DFT results

| compound | symmetry | system | functional | volume [Å³ per atom] | experiment |
|---|---|---|---|---|---|
| MgPt₃Ag₂ | P3̄m1, trigonal | - | r2SCAN | 16.0 | - |
| CrNiP | P6̄2m, hexagonal | - | SevenNet-0 (machine-learned potential) | 11.5 | - |
| SrAu₂AgGe | Imm2, orthorhombic | - | r2SCAN+SOC | 22.0 | - |
| Ti₄Zn | I4/mmm, tetragonal | biaxial ε_∥ = -1.2%, (100) plane | PBEsol | 15.8 | - |
| SiGe₇ | P4̄m2, tetragonal | - | HSE06 | 22.5 | - |
| Ti₃S₂Se₄ | P3m1, trigonal | biaxial ε_∥ = -1%, (0001) plane | rVV10 | 21.3 | - |
| Sc₂SiAl | Pmma, orthorhombic | - | BEEF-vdW | 18.3 | - |
| Zr2SnN | R3m | - | HSE12s | 17.1 | - |
| K2AlH5 | P4/mmm | - | LDA | 13.7 | - |
| CoAgTe4 | P2/m | - | SevenNet-0 (machine-learned potential) | 26.8 | - |
| K2LuInO4 | P2/m | - | vdW-DF-cx | 14.9 | - |
| LaGdCo₆B₄ | P6/mmm, hexagonal | - | LDA+U | 10.6 | - |
| tetragonal potassium azide | - | uniaxial strain ε = -1% along [100] | LDA | 14.6 | unstrained KN3 (I4/mcm): volume = 16.62 Å³/atom (diffraction) |
| RbTl₂NbSe₄ | I4̄2m, tetragonal | at a pressure of 3 GPa | MACE-MPA-0 (machine-learned potential) | 29.1 | - |
| LaAgCdP₂ | P3m1, trigonal | - | optB88-vdW | 23.2 | - |
| VHfCN | I4₁md, tetragonal | - | PBEsol | 10.3 | - |